PdSb2 (palladium diantimonide) [No. 205]; anisotropic Eliashberg theory in PBEsol; anisotropic Eliashberg T_c: 0.0 K; vs experiment: superconducting temperature = 1.25 K
Pb2La4Cl3 [No. 164]; anisotropic Eliashberg theory in PBEsol; anisotropic Eliashberg T_c: 0.2 K
cubic Laves phase lanthanum dialuminide [No. 227]; anisotropic Eliashberg theory in PBEsol; anisotropic Eliashberg T_c: 2.8 K; vs experiment: superconducting temperature = 3.23 K
Sr2Ag5Ga5 [No. 47]; anisotropic Eliashberg theory in PBEsol; anisotropic Eliashberg T_c: 2.1 K
Ba3Sn2N2 [P21/m]; anisotropic Eliashberg theory in PBEsol; anisotropic Eliashberg T_c: 0.6 K
Y2Re3Ru [P63/mmc]; anisotropic Eliashberg theory in PBEsol; anisotropic Eliashberg T_c: 8.3 K
NbRh7 [No. 225]; anisotropic Eliashberg theory in PBEsol; anisotropic Eliashberg T_c: 0.5 K
ScZr2N3 [Immm]; anisotropic Eliashberg theory in PBEsol; anisotropic Eliashberg T_c: 2.2 K
A15 Mo3Ge; anisotropic Eliashberg theory in PBEsol; anisotropic Eliashberg T_c: 1.1 K; vs experiment: superconducting temperature = 1.43 K
MAX-phase Ti2GeC; anisotropic Eliashberg theory in PBEsol; anisotropic Eliashberg T_c: 0.3 K; vs experiment: superconducting temperature = 9.8 K (electrical resistance)
Y3As2Se [Immm]; anisotropic Eliashberg theory in PBEsol; anisotropic Eliashberg T_c: 0.0 K
La4P2Br3 [No. 164]; anisotropic Eliashberg theory in PBEsol; anisotropic Eliashberg T_c: 0.4 K
Sc3Mg2Pd3 [No. 193]; anisotropic Eliashberg theory in PBEsol; anisotropic Eliashberg T_c: 1.6 K
CaYIn [No. 194]; anisotropic Eliashberg theory in PBEsol; anisotropic Eliashberg T_c: 0.0 K
SnAsTe3 [No. 160]; anisotropic Eliashberg theory in PBEsol (remark: relaxed again to a c axis 7% shorter than its try's); anisotropic Eliashberg T_c: 2.5 K
trigonal BaSi2 [P-3m1]; anisotropic Eliashberg theory in PBEsol; anisotropic Eliashberg T_c: 0.4 K; vs experiment: superconducting temperature = 6.8 K (EuGe2 type, high-pressure-synthesised form)